{"compound": "GdCu2", "space_group": "Imma, #74", "method": "r²SCAN", "shear modulus [GPa]": 21, "Young's modulus [GPa]": 58}
{"compound": "La2NiScO6", "space_group": "P21/c", "method": "r²SCAN", "formation energy [eV/atom]": -3.11}
{"compound": "YRh3Si2", "space_group": "P6/mmm, #191", "method": "r²SCAN", "formation energy [eV/atom]": -1.08}
{"compound": "AsF", "space_group": "P21/m, #11", "method": "r2SCAN+rVV10", "net magnetic moment [μB/atom]": 0.00}
{"compound": "KMgBi", "space_group": "P4/nmm, #129", "method": "HSEsol", "calculated least direct gap [eV]": 1.02, "calculated band gap with spin-orbit coupling [eV]": 0.41, "density [g/cm³]": 4.60, "energy above competing phases [meV/atom]": -148, "lab value": "band gap 0.02 eV (single crystal, 5.2 K, scanning tunnelling spectroscopy)"}
{"compound": "Os2FeSi", "space_group": "Fm-3m", "method": "r²SCAN", "net magnetic moment [μB/atom]": 1.01}
{"compound": "NiIrZnGa", "space_group": "F-43m", "method": "r²SCAN", "largest atomic moment [μB]": 0.11, "magnetisation [T]": 0.03, "size of the spin polarisation at Fermi level [%]": 6, "lead of parallel spins over the best other order [meV per magnetic atom]": 0.0}
{"compound": "HfPdSb", "space_group": "Pnma", "method": "GGA-PBE", "density [g/cm³]": 11.44, "energy above competing phases [meV/atom]": 66, "cohesive energy [eV/atom]": 4.85, "states at Fermi level [per eV per atom]": 0.36}
{"compound": "NbS2Br2", "space_group": "C2/m, #12", "method": "GGA-PBE", "volume [Å³/atom]": 29.8}
{"compound": "Na2NiRhO6", "space_group": "C2/c", "method": "r2SCAN+U", "energy above competing phases [meV/atom]": 61}
{"compound": "CsCl-type RbI", "space_group": "Pm-3m", "method": "HSE", "calculated least direct gap [eV]": 4.62, "density [g/cm³]": 3.96, "energy above competing phases [meV/atom]": 47, "lab value": "RbI (Fm-3m): band gap 6.37 eV; RbI (NaCl type, Fm-3m): density 3.55 g/cm³"}
{"compound": "Li4RuO4", "space_group": "C2/m, #12", "method": "r²SCAN", "calculated band gap [eV]": 0.75}
{"compound": "RbSr2Nb3O10", "space_group": "P4/mmm, #123", "method": "HSE", "calculated least direct gap [eV]": 3.44, "density [g/cm³]": 4.94, "energy above competing phases [meV/atom]": -2}
{"compound": "GdTaO4", "space_group": "P2/c, #13", "system": "U: 5, valence: 3", "method": "r2SCAN+U, with Gd³⁺ and U = 5 eV", "position of the highest filled 4f level by r2SCAN+U [eV]": -4.5, "position of the lowest empty 4f level by r2SCAN+U [eV]": 7.3}
{"compound": "Na2BeF4", "space_group": "P-3m1, #164", "method": "GGA-PBE", "volume [Å³/atom]": 12.5, "lab value": "Na2BeF4 (P21/c): volume 12.51 Å³/atom (diffraction)"}
{"compound": "monoclinic Rb2KInF6", "method": "r²SCAN", "calculated band gap [eV]": 6.37}
{"compound": "Ba3Pb2Ta2O12", "space_group": "P4/mmm, #123", "method": "r²SCAN", "density [g/cm³]": 8.08, "energy above competing phases [meV/atom]": 94, "cohesive energy [eV/atom]": 5.73}
{"compound": "Tl4TeO5", "space_group": "P-1, #2", "method": "r2SCAN+rVV10", "electron mass in the lightest direction [mₑ]": 0.33, "electron mass in the heaviest direction [mₑ]": 0.43, "density-of-states mass of the electrons [mₑ]": 0.36, "electrons' distance to the next band at their edge [eV]": 1.10, "electrons' least distance to the next band, among the states near their edge [eV]": 0.87, "hole mass in the lightest direction [mₑ]": 0.81}
{"compound": "Sn3PS4Cl3", "space_group": "R3", "method": "HSE06+D3", "volume [Å³/atom]": 28.5}
{"compound": "ThMn2AlGe", "space_group": "P4/nmm", "method": "r²SCAN", "formation energy [eV/atom]": -0.45}
{"compound": "YMn2O5(OH)", "space_group": "Cm, #8", "method": "derived from a Pourbaix diagram (r2SCAN+rVV10, with tabulated energies of ions and oxides)", "largest driving force per Mn atom to decompose in water at pH 14 from 0.6 to 1.5 V [eV]": 0.54}
{"compound": "FeAu(CO3)2", "space_group": "P-1", "method": "r²SCAN", "volume [Å³/atom]": 11.8}
{"compound": "LiMnRuBr6", "space_group": "P-31c", "method": "r2SCAN+U+rVV10", "net magnetic moment [μB/atom]": 0.00}
{"compound": "Li3Nd2LuSe2S4", "space_group": "P-3m1", "system": "start: r²SCAN", "method": "GW (G₀W₀@r2SCAN)", "remark": "4f levels left out", "calculated band gap [eV]": 2.96}